Calculated properties

AuScF4 (Imma) by r²SCAN => mean atomic volume 17.8 A^3/atom
double perovskite Sr₂CrOsO₆ (Fm3̄m) by r2SCAN+rVV10 => mean atomic volume 11.8 A^3/atom
orthorhombic MnCoSi (Pnma) by r²SCAN => shear modulus μ 93 GPa, E 236 GPa
Ba2BiO4 (Cmce) by r²SCAN => magnetic moment 0.00 μB/atom
NaMn2Cl6 (C2/m) by r2SCAN+U => maximum local moment m_max 4.17 μ_B, J_s 0.49 T, magnetic energy difference ΔE = E_other − E_FM (lowest-energy other order) 4 meV per magnetic atom
MgNi4O8 (R-3m) by r2SCAN+U => calculated E_g^dir 0.78 eV
BaVS₃ (Cmc2₁) by HSE06+D3 => density 4.40 g/cc [experiment: BaVS3 (hexagonal, P63/mmc): density = 4.28 g/cm³ (X-ray diffraction)]
Y₂Ni₂Pb (Cmmm) by r²SCAN => shear modulus μ 31 GPa, E 82 GPa
PtHfTe (P4/nmm) by r²SCAN => ΔH_f -0.93 eV per atom
BaPtSi (P2₁3) by r²SCAN => mean atomic volume 24.8 A^3/atom
NaOsF6 (R-3) by r2SCAN+rVV10 => density 4.93 g/cc, energy relative to competing phases -155 meV/atom, cohesive energy 4.24 eV per atom
Rb₂FeBr₅ (P4/mmm) by r2SCAN+rVV10 => mean atomic volume 34.3 A^3/atom
La₂NiCoO₆ (P2₁/c) by r²SCAN => density 7.29 g/cc, energy relative to competing phases 10 meV/atom, cohesive energy 5.95 eV per atom, density of states at the Fermi level 0.11 per eV per atom
TlSrF3 (P4/nmm) by r²SCAN => mean atomic volume 19.1 A^3/atom
MnAsO4·H2O (C2/c) by r2SCAN+U => compression modulus 63 GPa
VW₃ (Fm3̄m) by r²SCAN => mean atomic volume 15.2 A^3/atom
AcGeO2N (P21) by HSE06 => calculated band-gap energy 4.26 eV
Na₃WBr₆ (R3̄) by r2SCAN+rVV10 => magnetic moment 0.00 μB/atom
LuThN₂ (I4₁/amd) by r²SCAN => magnetic moment 0.00 μB/atom
Cr3Si2O7 (P-3m1) by r2SCAN+U => magnetic moment 0.00 μB/atom
rhombohedral KIO₃ (R3m) by r²SCAN => density 3.98 g/cc, energy relative to competing phases 8 meV/atom, cohesive energy 3.11 eV per atom [experiment: KIO3 (triclinic, P1): density = 3.89 g/cm³]
HoPt2Si2 (I4/mmm) by r²SCAN => ΔH_f -1.09 eV per atom
Sr₂NiFeN₂ (P4₂/mnm) by r²SCAN => density 5.12 g/cc, energy relative to competing phases 54 meV/atom, cohesive energy 4.35 eV per atom, density of states at the Fermi level 0.23 per eV per atom
Mn₂FePd₆Cu (I4̄m2), transition: Néel by PBE force theorem, mean field => mean-field Néel temperature from the magnetic force theorem 888 K
LaZn2 (Fd-3m) by PBE => mean atomic volume 21.4 A^3/atom [experiment: LaZn2 (Imma): volume = 23.00 Å³/atom (diffraction)]
FeBrCl₂ (C2/m) by r2SCAN+U+rVV10 => maximum local moment m_max 4.02 μ_B, J_s 0.00 T, magnetic energy difference ΔE = E_other − E_FM (lowest-energy other order) -7 meV per magnetic atom
Mn₄FeCo₇Si₄ (P4̄3m) by r²SCAN => maximum local moment m_max 3.00 μ_B, J_s 1.28 T, abs(P(E_F)) 100 %
NaRh2O3(OH) (P21/m), no spin by r²SCAN => ΔH_f -1.16 eV per atom
TiNi₄Si (Cmmm) by r²SCAN => shear modulus μ 95 GPa, E 248 GPa
BiSI (Pnma) by r²SCAN => magnetic moment 0.00 μB/atom
Rb₂LiSn₄ (P422) by PBE => ΔH_f -0.13 eV per atom
melanothallite (Cu₂OCl₂) by constrained RPA (on PBEsol's bands without spin) => partially screened Coulomb interaction U of the frontier d bands (cRPA) 2.4 eV, frontier d-band interaction-to-bandwidth ratio U/W (cRPA) 1.65, ratio of the intersite electron-transfer energy cost to the hopping-induced orbital broadening 1.85